Ag2Ni4Mg5Li7 [Cm, monoclinic], biaxial ε_∥ = +1%, (001) plane by r2SCAN+SOC → calculated band gap 0.0 eV
ZrAl2BaO6 [R32, rhombohedral] by LDA → calculated band gap 3.0 eV
NaCN [R3m, rhombohedral] by HSE06 → calculated band gap 7.0 eV
Pd2Ge3 [P63/mmc, hexagonal] by optB88-vdW → calculated band gap 0.0 eV
TiMg2S4 [P-3m1, trigonal] by r2SCAN → calculated band gap 1.9 eV
AlNbHf2 [Cmcm, orthorhombic] by HISS → calculated band gap 0.0 eV
WBi2O6 [C2/m, monoclinic] by HSE06 → calculated band gap 3.1 eV
LaNa3Se3 [R-3] by HSE06 → calculated band gap 3.5 eV
Ga5PAs4 [Imm2], +1.5% biaxial strain in the (001) plane by HSE06@PBE → calculated band gap 1.2 eV; vs experimental value: unstrained Ga5PAs4 (alloy, F-43m): band gap = 1.62 eV (300 K)
Sb2InSn [Cmmm, orthorhombic] by HSE06 → calculated band gap 0.0 eV
CdPb4S3Se2 [I4/mmm, tetragonal], under uniaxial strain of +2.4% in the [001] direction by MVS → calculated band gap 0.7 eV
PbPt5Ge [P4/mmm, tetragonal] by LDA → calculated band gap 0.0 eV
ZrLi2Cs2Se4 [C222, orthorhombic] by PBEsol → calculated band gap 2.4 eV
WS2 [Pa-3, cubic] by HSE06 → calculated band gap 0.0 eV; vs experimental value: WS2 (P63/mmc): band gap = 1.38 eV
Ru8Cr [I4/mmm, tetragonal] by HSE06 → calculated band gap 0.0 eV
SrPb2Te3 [P-3m1] by HSE06 → calculated band gap 1.7 eV
K3RbCdP2 [R3m] by HSE06 → calculated band gap 1.4 eV
TaNbB4 [Cmmm] by HSEsol+SOC → calculated band gap 0.0 eV
ZnAu5Ag4 [P2/m, monoclinic], under uniaxial strain of -0.5% in the [100] direction by HSE06 → calculated band gap 0.0 eV
Sc2FeAl4Si2 [I4/mmm] by MS-PBEl → calculated band gap 0.0 eV
RuTiO3 [R-3m, rhombohedral] by PBEsol → calculated band gap 0.0 eV
CdPb3Se4 [Amm2, orthorhombic], external pressure of 3 GPa by evGW0@PBEsol → calculated band gap 0.6 eV
C6H16Al2Cl4N2 [P-1], -0.5% uniaxial strain along [010] by HISS → calculated band gap 7.7 eV
NiCuIn2 [P-6m2] by BEEF-vdW → calculated band gap 0.0 eV
HgYCsSe3 [Cmcm, orthorhombic], under uniaxial strain of -0.75% in the [010] direction by evGW0@r2SCAN → calculated band gap 2.7 eV; vs experimental value: unstrained HgYCsSe3 (Cmcm): band gap = 2.54 eV (single crystal, (001) face, single-crystal optical absorption)
TiNi7 [P-6m2] by AM05 → calculated band gap 0.0 eV
HgCd2ZnLa4Si4 [C2, monoclinic], external pressure of 6 GPa by r2SCAN → calculated band gap 0.0 eV
Pd4NiSe [C2/m, monoclinic], using the Pd4PtSe cell parameters by PBEsol → calculated band gap 0.0 eV
TiHf3P4 [P-6m2, hexagonal], ordering with P-6m2 symmetry, 0% of pairs unlike by PBEsol → calculated band gap 0.0 eV
Pb4SSe2Te [Fmmm] by HSE06 → calculated band gap 0.6 eV
Ta3MoN2 [P3m1] by HSE06 → calculated band gap 0.0 eV
RuTa5 [Cmmm, orthorhombic], sheared by +4.5% between the [010] and [100] axes by PBEsol → calculated band gap 0.0 eV